Computed values

Within optB88-vdW, AuSbS2 (Pnma, No. 62) is found to have a hole conductivity effective mass (directional harmonic mean) of 0.958 m₀.
Within LDA, SrCaAuP (F-43m, No. 216) is found to have a softest optical mode frequency at q = 0 (negative if unstable) of 80.25 cm-1.
Within PET-MAD-S 1.6 (machine-learned potential), Ba2LuPO6 (Fm-3m, No. 225) is found to have a softest optical mode frequency at q = 0 (negative if unstable) of 143.1 cm-1.
ZnSb2 (I4_122, No. 98) was studied in PBEsol, where its volume equals 26.7 Å3/atom.
Within r2SCAN+D3(BJ)-ATM, SO2 (P1, No. 1) (at 0.5 GPa) is found to have a volume of 17.1 Å3/atom. Experimentally, SO2 (Aea2) at ambient pressure has a volume of 18.45 Å³/atom (143 K, diffraction).
Within PBEsol+DMFT, 3R-NbS2 (R3m) (+4.5% shear strain between [11-20] and [0001]) is found to have a max. long-lived d moment (PM state) of 0.254 Bohr magnetons, a largest instantaneous d-electron local moment of 1.689 Bohr magnetons and a quasiparticle mass enhancement 1/Z of 1.180.
CsLuScF7 (Amm2, No. 38) was studied in r²SCAN, where its E_f equals -4.10 eV per atom.
VCu (P4/nmm, No. 129) (at 16 GPa) was studied in r2SCAN-L, where its DOS near EF (about ±0.2 eV) equals 1.130 states/eV per atom and its average Fermi velocity equals 2.396 10⁵ m/s.